HSE06 gives BaTa₆O₁₆ (space group No. 38) a computed band-gap energy of 3.8 eV.
r2SCAN predicts that PtBi2 (space group Pbca) has a shear modulus G of 36 GPa and a Young's modulus of 96 GPa.
r2SCAN gives baghdadite (Ca₃ZrSi₂O₉) a computed band-gap energy of 5.2 eV.
HSE06 gives Cs₂Te₂ (space group No. 55) a computed direct band gap of 1.92 eV and a computed band-gap energy (incl. SOC) of 1.74 eV.
r2SCAN predicts that Y₁₀C₃Bi₄ (space group No. 139) has a V/N of 25 Å3/atom.
PBEsol predicts that HfNi₆Si₄(11-20) surface (space group No. 166) (non-spin-polarized) has a work function φ of 4.8 eV.
the study of a defect in DD-RSH-CAM (with r2SCAN's lattice and size correction) gives a carbon interstitial defect in BaIn₂O₄ (space group No. 14) a donor ionisation energy EC − ED calculated with DD-RSH-CAM of 0.12 eV, a defect acceptor level above the VBM (DD-RSH-CAM) of 3.79 eV and a deepest defect level from the nearest band edge (DD-RSH-CAM) of 0.77 eV.
r2SCAN+rVV10 predicts that Cs₂Y₂Sb₂Se₉ (space group No. 12) has a K0 of 28 GPa.
r2SCAN+rVV10 gives YIr₂In₇(118) surface (space group No. 139) a surface energy per unit area of 1.2 J/m².
r2SCAN gives YAlN₂(010) surface (space group No. 33) a surface energy per unit area of 1.6 J/m².
r2SCAN predicts that PbRu₃O₈ (space group No. 71) (remark: with most of the surface rearranged) has an elongation of the crystal's equilibrium form of 1.29, a Wulff shape flatness of 1.354, an area-weighted mean surface energy from the Wulff construction of 0.94 J/m² and an energy of formation for a particle 5 nanometres in size of -1.012 eV atom⁻¹.
r2SCAN+rVV10 gives Ca2AlNbO6 (space group Fm-3m) a formation energy of -3.3 eV atom⁻¹.
r2SCAN predicts that a nitrogen interstitial defect in MnFeCo₆ (space group No. 38) has a binding energy of an extra nitrogen atom to the host lattice of -0.79 eV, a ΔV on adding one N atom of 6.8 Å3 and a M_tot(host cell + one N atom) − M_tot(host cell) of -1.02 μB.
r2SCAN gives CaSn₄Te₅ (space group No. 139) a ρ_calc of 5.87 g/cm³, a ΔE vs. competing phases of 8 meV per atom and a cohesive energy (E_coh) of 3.22 eV atom⁻¹.
r2SCAN+rVV10 gives Ba₂O (space group No. 166) an interlayer sliding barrier of 2.45 meV/Å² and a sliding energy barrier (higher value if there are two interlayer gaps) of 2.45 meV/Å².
r2SCAN+rVV10 predicts that Hf₄GeC₂(023) surface (space group No. 63) has a surface energy per unit area of 2.4 J/m².
r2SCAN gives Ba₃TeO₆ (barium orthotellurate) (space group No. 148) a ρ_calc of 6.18 g/cm³, a ΔE vs. competing phases of 17 meV per atom and a cohesive energy (E_coh) of 5.02 eV atom⁻¹.
r2SCAN gives ScAl₃₁Sb₁₆P₁₆(30-1) surface (space group No. 5) a surface energy per unit area of 0.8 J/m².
r2SCAN predicts that the (11-23) surface of Sr3Co2O6 (space group R-3c) has a work function φ of 4.3 eV.
r2SCAN+U predicts that In₂V₂O₇ (space group No. 227) has a computed band-gap energy of 0.6 eV.
DD-r2SCANH with spin-orbit coupling gives Aurivillius-phase calcium bismuth tantalate (space group No. 36) a minimum direct energy gap less the fundamental gap with the dielectric-dependent hybrid DD-r²SCANH of 0.06 eV.
r2SCAN predicts that Ti6CN2 (space group P42/mnm) has a ρ_calc of 4.82 g/cm³, a ΔE vs. competing phases of -3 meV per atom, a cohesive energy (E_coh) of 6.26 eV atom⁻¹ and a density of states at the Fermi level of 0.47 per eV per atom.
r2SCAN predicts that the (11-20) surface of Nb5Sn (space group P-3m1) has a work function φ of 4.3 eV.
r2SCAN+rVV10 gives ScIBr₂ (space group No. 12) a position of the hole polaron level relative to the valence band edge of 1.45 eV and an EST(h⁺) of 0.38 eV.
r2SCAN+rVV10 predicts that ScGeSe (space group No. 164) has a ρ_calc of 4.68 g/cm³, a ΔE vs. competing phases of 238 meV per atom, a cohesive energy (E_coh) of 4.74 eV atom⁻¹ and a density of states at the Fermi level of 0.19 per eV per atom.
r2SCAN+U predicts that LuVO₃ (space group No. 62) has a formation energy of -3.3 eV atom⁻¹.
r2SCAN+rVV10 predicts that γ-zinc phosphate has a V/N of 12 Å3/atom. Experimentally, Zn3(PO4)2 (C2/c) has a volume of 12.80 Å³/atom (diffraction).
r2SCAN+rVV10 gives Sm₃BiO₆ (space group No. 206) a V/N of 16 Å3/atom.
r2SCAN gives BaPb3-type yttrium trialuminide(0001) surface a surface energy per unit area of 1.3 J/m².
PBEsol predicts that Sc₄Ge₂C (space group No. 139) has a K0 of 97 GPa.
r2SCAN gives Hf2Ta2C3 (space group C2/m) a ρ_calc of 13.48 g/cm³, a ΔE vs. competing phases of 39 meV per atom, a cohesive energy (E_coh) of 8.24 eV atom⁻¹ and a density of states at the Fermi level of 0.28 per eV per atom.
r2SCAN predicts that ZnZr₆N₄(130) surface (space group No. 63) has a work function φ of 3.2 eV.